Calculated properties

1. hexagonal V4C2PS (space group P-6m2, No. 187): r2SCAN meta-GGA formation energy -0.84 eV per atom
2. V2WTa2 (space group R-3m): HSE06 hybrid DFT (remark: doubtful: it includes the strain energy of another functional's geometry) formation energy 0.03 eV per atom
3. hexagonal Ca3BAsO3 (space group P63/mmc, No. 194): GGA-PBEsol atomic volume 16.6 Å^3/atom
4. tetragonal Al2Ga2InP5 (space group I-4m2, No. 119), in the unit cell of InGa2Al2As5: HSE06 hybrid DFT theoretical lowest direct band-gap energy E_dir 1.846 eV
5. orthorhombic AlRu2Sc2 (space group Immm, No. 71): OFR2 density of states within about 0.2 eV of the Fermi energy 0.676 states/eV per atom
6. cubic RuTiLiP (space group F-43m, No. 216): r2SCAN meta-GGA atomic volume 12.6 Å^3/atom
7. 1T-TiTe2 (space group P-3m1, No. 164): HSE12+SOC theoretical band gap 0.00 eV [experiment: band gap = 0 eV (metallic, no gap)]
8. orthorhombic Pb3GeS3Se (space group Pmmm, No. 47): r2SCAN meta-GGA atomic volume 25.7 Å^3/atom
9. Hf2ZrCN (space group R3m): r2SCAN meta-GGA density of states within about 0.2 eV of the Fermi energy 0.608 states/eV per atom, Drude plasma energy ħω_p averaged over directions 3.071 eV, ωp (basal plane) 3.174 eV, ħω_p,c 2.853 eV, ρ0λ averaged over transport directions 15.26 10⁻¹⁶ Ω m², bulk resistivity × MFP, basal plane 14.52 10⁻¹⁶ Ω m²
10. hexagonal PbS2 (space group P63mc, No. 186): r2SCAN+D3(BJ) D_calc 6.201 g/cm3, mean NN distance 2.684 Å, unit-cell edge length a 3.821 Å, unit-cell parameter c 11.49 Å, average nearest-neighbor distance at the 6-coordinate Pb site 2.685 Å
11. Mn2AlB2 MAB phase (space group Cmmm): GGA-PBEsol density of states within about 0.2 eV of the Fermi energy 0.538 states/eV per atom, DOS spin polarization near EF 19.32 %, largest local magnetic moment (spin contribution) 0.351 μB [experiment: ordered moment = 0.71 μB (for Mn, 1.6 K, neutron powder diffraction)]
12. LaAgTe (space group P4/nmm): r2SCAN meta-GGA atomic volume 29.7 Å^3/atom
13. tetragonal Zn2NiCo (space group P4/mmm, No. 123): r2SCAN meta-GGA density of states within about 0.2 eV of the Fermi energy 0.574 states/eV per atom, ⟨vF⟩ 3.191 10⁵ m/s, Drude plasma energy ħω_p averaged over directions 4.506 eV, ωp (basal plane) 4.646 eV, ħω_p,c 4.211 eV, ρ0λ averaged over transport directions 11.94 10⁻¹⁶ Ω m²
14. trigonal Cd2Au2YMg (space group P-3m1, No. 164): r2SCAN meta-GGA atomic volume 21.2 Å^3/atom
15. monoclinic In3Cd3P3SeS2 (space group Cm, No. 8): DFT-LDA effective mass of electrons 0.05 m₀
16. B1 ZnO, -1.5% strain applied along the [111] axis: LDA (VWN) theoretical band gap 0.95 eV [experiment: unstrained ZnO (wurtzite, P63mc): band gap = 3.2 eV]
17. Ca4GaSn (space group P4/mmm): LDA (VWN) density of states within about 0.2 eV of the Fermi energy 1.007 states/eV per atom
18. monoclinic SnSr2I6 (space group C2/m, No. 12), -1.5% isotropic strain within the (001) plane: DFT-LDA (remark: without LO-TO splitting) highest-frequency Γ mode without LO–TO splitting 156 cm⁻¹
19. BaPdGe3 (space group I4mm), -2% uniaxial strain along [110]: HISS theoretical band gap 0.00 eV
20. ZrGeTe (space group P4/nmm): r2SCAN meta-GGA (remark: doubtful: it includes the strain energy of another functional's geometry) formation energy -0.88 eV per atom
21. cubic Mn3Ge (space group Fm-3m, No. 225): PBEsol+SOC magnetization M 1.80 μB/atom [experiment: Mn3Ge (D0_22, I4/mmm): saturation moment per atom = 0.23 μB (298 K, composition Mn3.4Ge)]
22. orthorhombic Al2Te5 (space group Cmc21, No. 36), +2% isotropic strain within the (001) plane: PET-OMAD-S+D3(BJ) (machine-learned potential) ΔE vs. the undeformed cell 4.091 meV per atom, mean in-plane stress (negative in compression) 1.079 GPa
23. tetragonal HfAg2LiNaS4 (space group P-42m, No. 111), +2% (001) biaxial strain, out-of-plane dimension fixed: GW (G₀W₀@r2SCAN) theoretical band gap 3.02 eV
24. rhombohedral Zn5Cd2S5Te2 (space group R3m, No. 160): r2SCAN meta-GGA atomic volume 23.7 Å^3/atom
25. monoclinic PtPdSr2As2 (space group Pc, No. 7): MACE-MPA-0 (machine-learned potential) bulk elastic modulus 64 GPa
26. hexagonal PdAg5 (space group P-62m, No. 189), in the unit cell of Ag5In: PET-OMAD-S (machine-learned potential) (remark: without LO-TO splitting) highest-frequency Γ mode without LO–TO splitting 157 cm⁻¹
27. trigonal Zr2C (space group P-31m, No. 162): PET-OMAD-S (machine-learned potential) formation energy -0.64 eV per atom
28. monoclinic CdMgSe2 (space group Cm, No. 8): HSE06 hybrid DFT theoretical band gap 2.43 eV
29. rhombohedral NiCdC2O6 (space group R-3, No. 148), -1% isotropic strain within the (0001) plane: HSE06 hybrid DFT magnetization M 0.20 μB/atom
30. trigonal Ba2NH (space group P-3m1, No. 164): HSE06 hybrid DFT theoretical band gap 2.38 eV
31. Ti4Ta4SeS3 (space group I4mm): r2SCAN+D3(BJ) density of states within about 0.4 eV of the Fermi energy 0.508 states/eV per atom, highest Gamma-point phonon wavenumber of the calculated cell 363.4 cm⁻¹, enthalpy of mixing ΔH_mix from the P4/nmm end members TiTaSe and TiTaS 3.761 meV per atom
32. tetragonal Zn2Pt2Ba (space group I4/mmm, No. 139), +2.25% shear, axes [100] and [001]: HSE06 hybrid DFT theoretical band gap 0.00 eV